DFT results

InGaF6 (space group R-3), (11-20) surface, 10.3 Å film | HISS | ionisation energy 12.25 eV
tetragonal RbK2OsO4 (space group I-4m2), (100) slab, d_slab = 6.3 Å | r2SCAN | maximum site-projected spin moment 0.397 μ_B
In7GaSe5S3 (space group Pm), sheet, 2 layers | r2SCAN+D3(BJ) | m_h* (harmonic average over directions) 3.693 m_0
triclinic In2AlSb3 (space group P1), Ge_{Al} center, sublattice concentration 1/6 | HSE06 | average DOS within approximately ±0.4 eV of the Fermi level 0.346 states/eV per atom
monoclinic Sr2AlGeP (space group P21/m) | HSE06 | a-axis length 7.561 Å | unit-cell parameter b 4.257 Å | unit-cell parameter c 9.338 Å | density ρ 3.536 g/cm^3 | average distance from each atom to its closest neighbor 2.603 Å | angle between the a and c axes of the conventional cell 107.1 °
monoclinic Cd2HgZn3Se6 (space group Cm), S_{Se} center (next to 1 Cd, 2 Hg and 1 Zn), sublattice concentration 1/18 | PET-OMat-S (machine-learned potential) | ΔE_sub -0.02 eV
monoclinic CaAuZn3 (space group C2/c), neutral Va_{Au} center, supercell of 30 atoms | r2SCAN+SOC | average DOS within approximately ±0.4 eV of the Fermi level 0.427 states/eV per atom
tetragonal BaZn2Sb2 (space group P4/nmm), (100) slab, d_slab = 7.6 Å | LDA | E_vac − E_F 3.91 eV
α-K3NiO2 | r2SCAN+rVV10 | maximum site-projected spin moment 0.841 μ_B
orthorhombic Bi2Fe4O9 (space group Pmc21) | HSE06 | total magnetization of the cell 40 μ_B | maximum site-projected spin moment 4.256 μ_B [experimental value: Bi2Fe4O9 (Pbam): ordered moment = 3.52 μB (single crystal, for Fe, 15 K, single-crystal neutron diffraction)]
monoclinic PtPdSe4 (space group C2/m), two-dimensional (2D) nanosheet, 2 monolayers | LDA | calculated bandgap 0.00 eV
cubic Sr3Pt4Zn4 (space group I-43m) | SevenNet-0 (machine-learned potential) | formation energy per atom -0.67 eV/atom
Nb2CSe2 (space group R-3m) | LDA (VWN) | calculated bandgap 0.00 eV
SC16 gallium(III) arsenide (space group Pa-3), (001) slab, d_slab = 3.5 Å | r2SCAN | γ_surf 0.33 J/m^2 [experimental value: GaAs (zinc-blende, F-43m): surface energy = 0.86 J/m² ((110) face)]
MnFe3 (space group P63/mmc), (0001) surface, 3.9 Å film | PBEsol+DMFT | largest paramagnetic-state d-shell local moment at long times 3.887 μ_B | largest instantaneous d-shell moment m_inst 3.972 μ_B
orthorhombic K2TlBr3 (space group Immm), (001) slab, d_slab = 13.9 Å | r2SCAN | CBM depth below vacuum 1.20 eV